Calculated properties

According to DFT-r2SCAN, K₂MgCd₃Bi₄ (P-4m2, no. 115) has a magnetic moment of 0.00 Bohr magnetons per atom.

According to DFT-HSE06, Rb₂FeO₃ (Cmcm, no. 63) has an E_g (HSE06) of 1.82 eV.

At the r²SCAN+U level, La₂CeTe₂Br₅ (I4/mmm, no. 139) (remark: the magnetic order is undecided) shows a largest atomic magnetic moment of 1.02 Bohr magnetons, a saturation magnetization of 0.04 T and an energy gain of the FM state over the most stable alternative spin configuration of 0.0 meV per magnetic atom.

According to PBE0, LuAlF₆ (Fm-3m, no. 225) has a V/N of 15.3 Å³/atom.

According to DFT-HSE06, NaYTeSe (P2₁/m, no. 11) has a calculated minimum vertical gap between the valence and conduction bands of 2.06 eV, a mass density of 4.63 g cm⁻³ and a ΔE vs. competing phases of 13 meV atom⁻¹.

At the DFT-r2SCAN level, RuOs9 (R3m) shows a magnetic moment of 0.00 Bohr magnetons per atom.

At the DD-r²SCANH with spin-orbit coupling level, Cs₂GaH₃ (Cmcm, no. 63) shows a smallest vertical gap relative to the band gap E_g, both from DD-r2SCANH of 0.00 eV.

At the DFT-HSE06 level, BeClF (I-4, no. 82) shows a calculated minimum vertical gap between the valence and conduction bands of 7.76 eV.

According to r²SCAN+rVV10, TlSO₂Br (Pmmn, no. 59) has a mass density of 5.12 g cm⁻³, a ΔE vs. competing phases of 50 meV atom⁻¹ and an atomization energy per atom of 3.54 eV per atom.

At the DFT-HSE06 level, Na2S2O7 (P1) shows a calculated band gap E_g of 7.08 eV.

At the DFT-PBE level, K₃Cu₃As₂ (R-3m, no. 166) shows a magnetic moment of 0.00 Bohr magnetons per atom.

According to r²SCANh, SrNbO₂N (I2₁2₁2₁, no. 24) has a V/N of 13.0 Å³/atom.

At the r²SCAN+U+rVV10 level, MnW₂I₈ (C2/m, no. 12) shows a V/N of 36.8 Å³/atom.

According to r²SCAN+U, CaNiTc₂O₆ (R3, no. 146) has a V/N of 11.2 Å³/atom.

According to DFT-r2SCAN, BaCa2As2 (P-3m1) has a calculated minimum vertical gap between the valence and conduction bands of 1.84 eV.

At the DFT-PBE level, BaAu₂ (P6/mmm, no. 191) shows an enthalpy of formation of -0.76 eV per atom.

At the DFT-r2SCAN level, LuF3 (Pnma) shows a mass density of 8.31 g cm⁻³, a ΔE vs. competing phases of -1005 meV atom⁻¹ and an atomization energy per atom of 6.13 eV per atom. In the lab, it shows a density of 8.3 g/cm³.

At the DFT-r2SCAN level, Ca₂LaAg₂ (P4/mbm, no. 127) shows an enthalpy of formation of -0.22 eV per atom.

At the DFT-r2SCAN level, FeV₂Se₄ (P2/m, no. 10) shows a V/N of 19.6 Å³/atom.

According to DFT-r2SCAN, MnFe₃SbAs (P4mm, no. 99) has a V/N of 15.6 Å³/atom.

At the DFT-HSE06 level, Li2MgAl (F-43m) shows an enthalpy of formation of -0.13 eV per atom.

According to r²SCAN+rVV10, CsNaSn₂Se₅ (Cc, no. 9) has a magnetic moment of 0.00 Bohr magnetons per atom.

According to DFT-r2SCAN, LiGdCd₂ (P4/mmm, no. 123) has an enthalpy of formation of -0.21 eV per atom.

According to r²SCAN+rVV10, Li2Al2SeS3 (Pc) has an enthalpy of formation of -1.41 eV per atom.

At the DFT-r2SCAN level, U₅C₂OS₂ (R3m, no. 160) shows a V/N of 17.9 Å³/atom.

At the DFT-HSE06 level, Cs₂NaAcCl₆ (Fm-3m, no. 225) shows a calculated minimum vertical gap between the valence and conduction bands of 6.47 eV.

According to r²SCAN+rVV10, CsAuO2 (Cmcm) has a V/N of 23.7 Å³/atom.

According to DFT-r2SCAN, CaRhPdP₂ (I-4m2, no. 119) has an enthalpy of formation of -0.96 eV per atom.

According to rev-vdW-DF2, NaNbS₂ (P6₃/mmc, no. 194) has a V/N of 17.8 Å³/atom. When it is measured, the volume is 17.81 Å³/atom (diffraction).

According to r²SCAN+U, K2MnF4 (I4/mmm) has a mass density of 3.02 g cm⁻³ and a ΔE vs. competing phases of 1 meV atom⁻¹. Measurements on it find a density of 3 g/cm³ (K2NiF4 type, pycnometry).

At the DFT-r2SCAN level, LiNi₂TiO₆ (R3, no. 146) shows a V/N of 9.3 Å³/atom.

At the r²SCAN+U+rVV10 level, Rb₃Mn₂Br₇ (I4/mmm, no. 139) shows an enthalpy of formation of -1.64 eV per atom.